Simulation summary

NbVW₂Si₂C₆ in Cm, no. 8
functional: r2SCAN meta-GGA
average volume per atom: 11.9 Å³ per atom

RbLiH2Br3Cl in P1
functional: PET-MAD-S 1.6 (machine-learned potential)
average volume per atom: 26.5 Å³ per atom

ilmenite magnesium metastannate
functional: vdW-DF3-opt2
average volume per atom: 11.5 Å³ per atom

Sc₂IrO₆ in P4₂/mnm, no. 136
functional: MACE-MPA-0 (machine-learned potential)
average volume per atom: 12.0 Å³ per atom

ScSbO₄ in Cmmm, no. 65
functional: DFT-LDA
average volume per atom: 11.5 Å³ per atom

Co2Ni3As2 in Ibam
functional: r2SCAN meta-GGA
average volume per atom: 11.5 Å³ per atom

Y2TaNbN4O2 in Pm
functional: LAK
average volume per atom: 13.4 Å³ per atom

ZnO (zinc oxide) in Pnma, no. 62
functional: PET-OMAD-S (machine-learned potential)
average volume per atom: 12.1 Å³ per atom
measured: ZnO (P63mc): volume 11.90 Å³/atom (293 K, diffraction)

Nb₄WAl in C2/m, no. 12
functional: r2SCAN meta-GGA
average volume per atom: 17.4 Å³ per atom

SrCaGeO₄ in Cmcm, no. 63
functional: GGA-PBEsol
remark: doubtful: it relaxed to a cell whose proportions differ from the given one's by over 8%
average volume per atom: 12.3 Å³ per atom

CaHF (calcium hydride fluoride) in F4̄3m, no. 216
functional: GGA-PBEsol
average volume per atom: 13.1 Å³ per atom

Hf₂V₂C₃ in C2/m, no. 12
functional: SevenNet-l3i5 (machine-learned potential)
average volume per atom: 12.1 Å³ per atom

Co₅RuGe₂Si in Amm2, no. 38
functional: r2SCAN+rVV10
average volume per atom: 11.8 Å³ per atom

Rb₃As₂ in C2/c, no. 15
functional: r2SCAN meta-GGA
average volume per atom: 37.0 Å³ per atom

MnFe2Co2 in C2/m
functional: MEAM (force field)
average volume per atom: 11.6 Å³ per atom

Cs2GeF2Cl4 in I4/mmm
functional: PET-MAD-S 1.6 (machine-learned potential)
average volume per atom: 28.3 Å³ per atom